First-principles data

At the r²SCAN level, Ba2LaTaO6 in R-3 (remark: without LO-TO splitting) shows an ω_max(Γ) of 785 cm-1.
According to PBEsol, Cu2NiSiO4 in P2/m (+1.6% uniaxial strain along [001]) (remark: without LO-TO splitting) has an ω_max(Γ) of 751 cm-1.
According to PBEsol, Li3TaSe2Te2 in Cmm2 (remark: without LO-TO splitting) has an ω_max(Γ) of 388 cm-1.
At the HSE06 level, ZnPb3S4 in C2/m (remark: doubtful: it relaxed to a cell whose proportions differ from the given one's by over 8%; without LO-TO splitting) shows an ω_max(Γ) of 406 cm-1.
At the PBEsol level, MgZnSi2Sb3P in P1 (remark: without LO-TO splitting) shows an ω_max(Γ) of 429 cm-1.
At the r²SCAN level, Ga3AlNAs3 in Pmm2 (remark: without LO-TO splitting) shows an ω_max(Γ) of 451 cm-1.
According to r²SCAN, Rb2PdTe2 in Immm (remark: without LO-TO splitting) has an ω_max(Γ) of 191 cm-1.
According to rVV10, beryllium selenide in P-3m1 (remark: without LO-TO splitting) has an ω_max(Γ) of 483 cm-1. As measured, BeSe (F-43m) has a highest zone-centre phonon of 501 cm⁻¹ (film, Raman scattering).
At the rVV10 level, ZrS2Br2 in C2/m (-1% equibiaxial strain in (001)) (remark: without LO-TO splitting) shows an ω_max(Γ) of 517 cm-1.
At the PET-MAD-S 1.6 (machine-learned potential) level, Ti5Au in Cmmm (remark: without LO-TO splitting) shows an ω_max(Γ) of 243 cm-1.
According to PBEsol, Pb2Zn3S3Se2 in R3m (on the lattice of Hg2Zn3S3Se2) (remark: without LO-TO splitting) has an ω_max(Γ) of 319 cm-1.
According to r²SCAN, Mg3Pb3Se5Te in P3m1 (keeping the Mg3Cd3Se5Te lattice) (remark: without LO-TO splitting) has an ω_max(Γ) of 330 cm-1.